WSiO$_4$ (Pnc2) | DFT-r2SCAN | density: 8.223 g/cc | mean distance to the closest neighbouring atom: 1.792 angstrom | length of lattice vector a: 5.160 angstrom | b: 4.243 angstrom | c lattice constant: 5.090 angstrom | average distance from the W site to its 6 nearest neighbors: 2.033 angstrom
Mn$_4$VO$_8$ (C2/m) | PBE+U | ΔE$_f$: -2.08 eV atom⁻¹
CoAgCu (Imm2), pressurized to 1.5 GPa | DFT-PBEsol (remark: doubtful: the average over energy may be far from the value at the Fermi level itself, and can even change the other way) | density of states within about 0.2 eV of the Fermi energy: 1.372 states/eV per atom
Ca2TiSiO6 (P4/mmm), P4/mmm order with 67% unlike pairs | rigid-ion Morse (force field) | volume per atom: 10.5 A^3/atom; vs experiment: Ca2TiSiO6 (Fm-3m): volume 10.17 Å³/atom (diffraction)
MnCoO$_2$ (I4$_1$/amd) | MACE-MPA-0 (machine-learned potential) | Hill-averaged shear modulus G$_H$: 58.93 GPa | VRH-averaged elastic modulus E: 156.8 GPa | elastic tensor component C$_{11}$: 202.8 GPa | elastic tensor component C$_{12}$: 127.8 GPa | elastic tensor component C$_{13}$: 122.3 GPa | elastic tensor component C$_{33}$: 234.8 GPa
CdHgAsI (R3m), +1.5% biaxial strain parallel to (11$\bar{2}$0) | DFT-PBEsol | volume per atom: 34.1 A^3/atom
NaLaVO$_4$ (I4mm), AFM stacking of FM (001) layers | DFT-PBE (remark: doubtful) | density of states within about 0.4 eV of the Fermi energy: 0.380 states/eV per atom
wurtzite gallium(III) phosphide (P6$_3$mc) | DFT-PBE | theoretical direct gap E$_g$,dir: 1.282 eV; vs experiment: GaP (P63mc): band gap 2.19 eV (nanostructure, film, 10 K, photoluminescence excitation)